In the lab, K3Sb (cubic, Fm-3m) shows a band gap of 1.4 eV (p-type). When cubic tripotassium antimonide (on the lattice of K3Bi) is calculated with PBEsol, the theoretical VBM–CBM gap is 0.64 eV.
Experiment gives CdS (P63mc) a band gap of 2.4 eV (295 K). We ran HSE06@PBE on wurtzite cadmium monosulfide and found that its theoretical VBM–CBM gap is 1.97 eV.
When Cs6OCl4 (R-3c) (+0.8% uniaxial strain along [11-20]) is calculated with PBE0@PBE, the theoretical VBM–CBM gap is 4.45 eV.
In experiments on unstrained CsNbO6W (alloy, Fd-3m), the band gap is 3.5 eV (diffuse reflectance). When CsNbO6W (Imma, #74) (+3% biaxial strain in the (100) plane) is calculated with r2SCANh, the theoretical VBM–CBM gap is 3.74 eV.
When berthierite (FeS4Sb2) (-1.6% uniaxial strain along [100]) is calculated with PBEsol (remark: doubtful: the gap is so narrow that the bands may be crossed or inverted), the theoretical VBM–CBM gap is 0.10 eV.
In the lab, GeSb4Te7 (amorphous) shows an optical gap of 0.5 eV (film, optical transmission). When hexagonal GST147 (+1% biaxial strain in the (0001) plane) is calculated with GLLB-SC, the theoretical VBM–CBM gap is 0.27 eV.
We ran rSCAN on a 2D sheet of BiCd2I and found that its theoretical VBM–CBM gap is 0.00 eV.
When sodium tetrathioantimonate (I-43m, #217) (+1% uniaxial strain along [111]) is calculated with HSE06@PBE, the theoretical VBM–CBM gap is 2.98 eV.
When OsSbSe (P21/c, #14) (+0.8% biaxial strain in the (001) plane) is calculated with HSE06, the theoretical VBM–CBM gap is 1.84 eV.
When a 2D sheet of HfSeTe is calculated with RPBE (remark: doubtful: the gap is so narrow that the bands may be crossed or inverted), the theoretical VBM–CBM gap is 0.13 eV.
In the lab, unstrained MgSiO3 (enstatite, Pbca) shows a band gap of 8.8 eV (300 K, normal-incidence specular reflectance). We ran PBE on magnesium metasilicate (C2/m, #12) (+1.5% biaxial strain in the (001) plane) and found that its theoretical VBM–CBM gap is 4.33 eV.
When AlLiLu4S8 (F-43m, #216) is calculated with PBEsol (remark: doubtful), the theoretical VBM–CBM gap is 1.07 eV.